r2SCAN gives GeNbSi₃W (space group Cm, No. 8) a shortest Nb nearest-neighbour distance of 2.675 Å and a longest Nb–neighbour distance in the first coordination sphere of 2.721 Å.
LDA gives 1T-hafnium diselenide (space group P3̄m1, No. 164) ((0001) in-plane biaxial strain of +2%) a cell volume per atom of 24.1 Å3/atom.
SevenNet-0 (machine-learned potential) predicts that WTi2CrN4 (space group P-3m1) (remark: not the ground state) has an elastic stiffness c11 of 507.8 GPa, an elastic stiffness c12 of 386.5 GPa, an elastic stiffness c13 of 300.7 GPa, an elastic stiffness c33 of 587.3 GPa and an elastic stiffness c44 of -30.92 GPa.
MACE-MPA-0 (machine-learned potential) gives Al₅C₆Zr (space group C2/m, No. 12) an E_form of 0.29 eV/atom.
PET-MAD-S 1.6 (machine-learned potential) gives Ac₄Ge₂HgLi (space group R3̄m, No. 166) a cell volume per atom of 30.4 Å3/atom.
Measurements on unstrained AuCd (Pm-3m) find a volume of 18.30 Å³/atom (diffraction). PBE gives CsCl-type AuCd ((001) in-plane biaxial strain of +1.6%) a cell volume per atom of 19.5 Å3/atom.
CHGNet 0.3.0 (machine-learned potential) gives GdPt4In (space group F-43m) (+1.5% biaxial strain in the (001) plane) a cell volume per atom of 19.0 Å3/atom.
HSE06 gives InAlO3 (space group C2/m) a calculated E_g of 3.86 eV.